{"formula": "Au4 Ti1 (001) surface", "sg": "I4/m", "case": "7.9 Å thin film", "xc": "DFT (PBEsol)", "density of states within about 0.2 eV of the Fermi energy [states/eV per atom]": 0.636}
{"formula": "Al3P2As", "sg": "I-4m2", "case": "(100) surface, 5.9 Å film", "xc": "r2SCAN+D3(BJ)", "ionization potential [eV]": 5.72}
{"formula": "ordered Sr0.5Ca0.5Te (110) surface", "sg": "P4/mmm", "case": "16.2 Å thin film", "xc": "HSE06@PBE", "theoretical band gap [eV]": 2.62}
{"formula": "scheelite-type yttrium orthovanadate", "xc": "PET-OMat-S (machine-learned potential)", "atomic volume [A^3/atom]": 12.2, "experiment": "YVO4 (I41/amd): volume = 13.28 Å³/atom (diffraction)"}
{"formula": "Mo1 Ni1", "sg": "P4/nmm", "xc": "DFT (PBEsol)", "theoretical band gap [eV]": 0.00}
{"formula": "S1 Sn1 Te1", "sg": "P3m1", "xc": "r2SCAN+D3(BJ)", "a-axis lattice constant [Å]": 3.886, "lattice constant c [Å]": 12.56, "crystal density [g cm⁻³]": 5.628, "mean nearest-neighbour distance [Å]": 2.728, "average spacing between neighboring layers [Å]": 6.281}
{"formula": "MgCdSSe", "sg": "P3m1", "case": "(11-20) surface, 16.7 Å film", "xc": "r2SCAN meta-GGA", "EA [eV]": 3.94}
{"formula": "Sn3Si3N8", "sg": "P-6", "case": "Ga substituting for Si, 1 in 6", "xc": "DFT (PBEsol)", "remark": "doubtful: the moment doesn't fit the electron count, so bands are partly filled on this k-mesh", "total spin moment ms of the cell [μ_B]": 0.891, "highest spin moment of any atom [μ_B]": 0.146}
{"formula": "Mg1 O4 Sn1 Zn1", "sg": "Imma", "xc": "PW91", "remark": "doubtful", "hole effective mass mh* harmonically averaged over directions [m₀]": 2.233}
{"formula": "In3 P1 Sb2 (11-20) surface", "sg": "P3m1", "case": "6.7 Å thin film", "xc": "DFT (PBE)", "remark": "doubtful: it includes the strain energy of another functional's geometry", "surface energy [J/m2]": 0.41}
{"formula": "Co1 Pt1", "case": "film, in (001) orientation,, film thickness ca. 9 Å, Miller–Bravais indices {10-10} in the hexagonal parent, Fe substitution at the outermost Pt positions", "xc": "DFT (PBE)", "total magnetic moment per atom [μB per atom]": 1.69}
{"formula": "Ba2 O9 Sn1 Sr1 Zr2", "sg": "Cmmm", "xc": "DFT (PBEsol)", "electron effective mass m* [m₀]": 0.72}
{"formula": "Al8 Cu2 Pt1 Ru1", "sg": "C222", "xc": "DFT (PBEsol)", "density of states within about 0.4 eV of the Fermi energy [states/eV per atom]": 0.424}
{"formula": "PZT 50/50", "sg": "P4mm", "xc": "SevenNet-l3i5 (machine-learned potential)", "enthalpy of formation [eV atom⁻¹]": -2.38}
{"formula": "ordered Zr0.5Ti0.5N", "sg": "P-6m2", "xc": "r2SCAN meta-GGA", "density of states within about 0.2 eV of the Fermi energy [states/eV per atom]": 0.281}
{"formula": "ordered GaSe0.5S0.5", "sg": "P-6m2", "case": "P-for-S substitution, 1/8 substitution", "xc": "r2SCAN+D3(BJ)", "a-axis lattice constant [Å]": 3.687, "lattice constant c [Å]": 15.52, "average bond length at the dopant site (3 nearest neighbors) [Å]": 2.311, "ΔV_atom/V_atom [%]": -0.877}